First-principles data

[vdW-DF2] Os2Si3 in Pbcn: volume per atom = 15.3 Å3/atom; vs expt.: volume = 13.74 Å³/atom (diffraction)
[MS2] Ca2MgSi2O7 in P-421m: volume per atom = 12.7 Å3/atom; vs expt.: volume = 12.81 Å³/atom (diffraction)
[PBE] hexagonal CdSe: volume per atom = 29.8 Å3/atom; vs expt.: volume = 28.05 Å³/atom (diffraction)
[r2SCAN+D4] alpha-SnO: volume per atom = 17.4 Å3/atom; vs expt.: volume = 17.46 Å³/atom (diffraction)
[PBEsol] NaCl-type SrS: volume per atom = 26.6 Å3/atom; vs expt.: volume = 27.27 Å³/atom (diffraction)
[r2SCAN+D4] TlCr5Se8 in C2/m: volume per atom = 21.7 Å3/atom; vs expt.: volume = 20.76 Å³/atom (diffraction)
[r2SCAN0] alpha-GeTe in R3m: volume per atom = 28.1 Å3/atom; vs expt.: GeTe (Fm-3m): volume = 27.27 Å³/atom (diffraction)
[AM05] CuHg(SeO3)2 in P21/c (remark: it relaxed far from the starting structure): volume per atom = 18.7 Å3/atom; vs expt.: volume = 14.51 Å³/atom (293 K, diffraction)
[r2SCAN0] zinc-blende HgSe in F-43m: volume per atom = 28.9 Å3/atom; vs expt.: volume = 28.15 Å³/atom (diffraction)
[PBE0] barringerite (Fe2P): volume per atom = 12.6 Å3/atom; vs expt.: volume = 11.46 Å³/atom (diffraction)
[revPBE] alpha-KNO3 in Pnma: volume per atom = 18.9 Å3/atom; vs expt.: volume = 15.96 Å³/atom (298 K, diffraction)
[r2SCAN] B2 YRh in Pm-3m: volume per atom = 20.0 Å3/atom; vs expt.: volume = 19.77 Å³/atom (diffraction)
[r2SCAN+D3] perovskite RbMnF3: volume per atom = 15.0 Å3/atom
[PBE+U] spinel FeCr2S4 in Fd-3m: volume per atom = 18.8 Å3/atom; vs expt.: volume = 17.85 Å³/atom (diffraction)
[RPBE] Pd2In3 in P-3m1: volume per atom = 21.4 Å3/atom
[B3LYP] LiLuF4 in I41/a: volume per atom = 11.8 Å3/atom